First-principles data

We ran r2SCAN on tetragonal AgCuCdSnSe$_{4}$ in I$\bar{4}$ and found that its optical reflectance for 589 nm light is 19.67 %, its index of refraction n for 589 nm light is 2.339, its extinction coefficient κ (λ = 589 nm) is 0.706, its index of refraction n for 193 nm light is 1.987 and its extinction coefficient κ (λ = 193 nm) is 1.862.
We ran HSE06 on rhombohedral Hf$_{2}$GaC in R$\bar{3}$m and found that its volume per atom is 16.2 Å3/atom.
When monoclinic WV$_{2}$Re$_{2}$Al in Pm ((2,2) superlattice) is calculated with r2SCAN, the mean separation ⟨d⟩ between rhenium and its 6 closest neighbors is 2.526 Å and the mean separation ⟨d⟩ between vanadium and its 6 closest neighbors is 2.482 Å.
We ran PBEsol on tetragonal Ag$_{2}$ZnGeTe$_{4}$ in I$\bar{4}$ and found that its E$_{f}$ is -0.12 eV per atom.
We ran r2SCAN on Zn2Sn2Ge2P2BiAs in P1 (1 + 1 superlattice) and found that its mass density is 6.097 g/cm^3, its mean NN distance is 2.485 Å, its a-axis length is 4.072 Å, its cell length b is 6.378 Å, its c lattice constant is 9.376 Å and its mean separation ⟨d⟩ between arsenic and its 4 closest neighbors is 2.609 Å.
We ran PET-OMat-S (machine-learned potential) on MoWIrPt5 in Cm (2 + 2 superlattice) and found that its bulk modulus K is 272 GPa.
When Ta5Ru in Cmmm is calculated with HISS, the theoretical band gap E$_{g}$ is 0.00 eV.
We ran PBEsol on Pb2SeS in P4/mmm (1 + 1 superlattice) and found that its bulk modulus K is 57 GPa.
We ran r2SCAN on orthorhombic Nb$_{2}$CoIrNi$_{8}$ in Pmn2$_{1}$ ((2,2) superlattice) and found that its total magnetic moment per atom is 0.33 μB/atom.
When Hg5ZnS2Te4 in P3m1 is calculated with PBEsol, the E$_{f}$ is -0.18 eV per atom.
We ran r2SCAN on Cu3Au-type ZrIr$_{3}$ and found that its volume per atom is 15.5 Å3/atom. In experiments on it, the volume is 15.29 Å³/atom (diffraction).
We ran r2SCAN on hexagonal Ba$_{2}$PtCuBiSb in P$\bar{6}$m2 ((1,1) superlattice) and found that its volume per atom is 30.4 Å3/atom.
We ran SevenNet-0 (machine-learned potential) on orthorhombic Co$_{4}$Pt$_{2}$Cu$_{3}$Ni$_{3}$ in Pmc2$_{1}$ ((2,2) superlattice) and found that its Voigt–Reuss–Hill shear modulus is 59.06 GPa, its E$_{Hill}$ is 161.4 GPa, its Hill-averaged Poisson ratio is 0.367, its longitudinal sound speed in the polycrystalline material is 4.963 km/s, its S-wave velocity of the polycrystalline material is 2.277 km/s and its Debye temperature derived from elastic moduli is 333.1 K.
We ran r2SCAN on tetragonal MgY$_{3}$Al$_{2}$ in P4/mmm and found that its volume per atom is 24.7 Å3/atom.
When tetragonal Mo2B in I4/mcm is calculated with WC, the density of states within about 0.4 eV of the Fermi energy is 0.655 states/eV per atom.
When orthorhombic BaSrCuO$_{3}$ in Pmmn ((2,2) superlattice) is calculated with HSE06, the E$_{f}$ is -2.00 eV per atom.
When tetragonal germanium phosphide is calculated with PET-OMat-S (machine-learned potential), the E$_{f}$ is 0.05 eV per atom. In the lab, GeP (C2/m) shows a formation enthalpy of -24.3 kJ/mol (give or take 0.016, relative to white phosphorus, at 298 K, from the dissociation pressure).
We ran SevenNet-0 (machine-learned potential) on monoclinic CrMnAsP in P2$_{1}$ ((2,2) superlattice) and found that its E$_{f}$ is -0.47 eV per atom.
We ran PBEsol on tetragonal AgAuGa$_{2}$S$_{4}$ in I$\bar{4}$ ((1,1) superlattice) and found that its hole conductivity effective mass (directional harmonic mean) is 0.166 m0.
When orthorhombic Ag$_{2}$CuNi in Cmmm ((1,1) superlattice) is calculated with PBEsol, the theoretical band gap E$_{g}$ is 0.00 eV.
When Nb2Co4AlGa in P4/nmm (2 + 2 superlattice) is calculated with PBEsol, the total magnetic moment per atom is 0.49 μB/atom.
We ran PET-OMat-S (machine-learned potential) on orthorhombic Pt$_{5}$Sn in Cmmm and found that its volume per atom is 16.3 Å3/atom.
When B19 TiAu in Pmma is calculated with LDA (remark: doubtful: it includes the strain energy of another functional's geometry), the E$_{f}$ is -0.40 eV per atom.
We ran PBEsol on rhombohedral CsK$_{2}$Au$_{3}$As$_{2}$ in R$\bar{3}$m and found that its conduction-band effective mass is 0.18 m0.
When cubic HfPdNiZn in F$\bar{4}$3m is calculated with MACE-MPA-0 (machine-learned potential), the E$_{f}$ is -0.52 eV per atom.
When rhombohedral Ca$_{2}$La$_{2}$Zn$_{2}$Al in R$\bar{3}$m ((2,2) superlattice) is calculated with r2SCAN, the volume per atom is 28.6 Å3/atom.
When tetragonal Ta$_{4}$V$_{2}$FeRu in P4/mmm ((1,1) superlattice) is calculated with PBEsol, the volume per atom is 14.9 Å3/atom.
When tetragonal TiSnS$_{4}$ in I$\bar{4}$ ((1,1) superlattice) is calculated with PET-OMat-S (machine-learned potential), the Debye temperature derived from elastic moduli is 166.5 K.
We ran PBEsol on tetragonal PdPtNi$_{2}$Ge$_{2}$ in P4mm ((1,1) superlattice) and found that its E$_{f}$ is -0.47 eV per atom.
When trigonal Y$_{2}$Ag$_{2}$SiGe in P$\bar{3}$m1 ((2,2) superlattice) is calculated with r2SCAN (remark: doubtful: the k-mesh, or the interpolation on it, may be too coarse), the density of states within about 0.4 eV of the Fermi energy is 0.305 states/eV per atom.
We ran MVS on L12-ordered CoPt$_{3}$ and found that its density of states within about 0.4 eV of the Fermi energy is 1.017 states/eV per atom, its spin polarization near the Fermi level is -62.01 % and its max. atomic spin moment m$_{s}$ is 2.225 μ_B. In the lab, it shows an ordered moment of 1.64 μB (for Co, polarized neutron diffraction).
We ran PET-OMat-S (machine-learned potential) on monoclinic NaCdInS$_{3}$ in Cm and found that its bulk modulus K is 38 GPa.